With PBE+D3(BJ), we obtain for ordered Bi$_2$S$_{1.5}$Te$_{1.5}$ in Cm a volume of 29.1 Å³/atom.

With PBE+D3(BJ), we obtain for an isolated sheet of ordered Sb$_2$S$_{1.5}$Te$_{1.5}$ in C2/m (2L) an electron affinity of 4.62 eV.

With PBE0@PBE, we obtain for a (11$\bar{2}$0)-oriented surface of BiSb (bismuth antimonide) in R3m (t$_{film}$ = 4.5 Å) (remark: doubtful: the step to a band edge, which was taken from another method's bands, may not hold here) an electron affinity of 3.94 eV.

Measurements on GeSe (Pnma) find an electron affinity of 4.27 eV (ionisation energy less the band gap). With DFT-LDA, we obtain for a sheet of α-GeSe in Pnma (1 layer) an electron affinity of 3.65 eV.

Calculations on substitutional Ge on the Al site (Ge$_\text{Al}$) (next to 6 Al, 2 Cu, 2 Mo and 2 W) in WMoCuAl$_5$ in P4/mmm (Ge doping level: 10%) with GGA-PBEsol yield a lattice constant a of 3.760 Å, a lattice constant c of 8.161 Å, a mean distance from the doped site to its 12 nearest neighbours of 2.754 Å and a change in volume per atom of 0.051 %.

With PW91, we obtain for a neutral H interstitial in Ga2PAs in Cm (under -0.75% of biaxial strain in the (11-20) plane ({110} on the underlying cubic axes), 36-atom cell, from the pure elements) (remark: doubtful: it includes the strain energy of another functional's geometry) a formation energy of 2.07 eV.

With HSE, we obtain for Y3InGa3AlN8 in Pm (remark: doubtful: it includes the strain energy of another functional's geometry) an energy of mixing from In4Ga3AlN8 and Y4Ga3AlN8 in the Pm structure of 3.738 meV/atom.

Calculations on AlVC$_2$ in P3m1 with rev-vdW-DF2 yield a density of states within about 0.2 eV of the Fermi level of 0.211 states/eV per atom.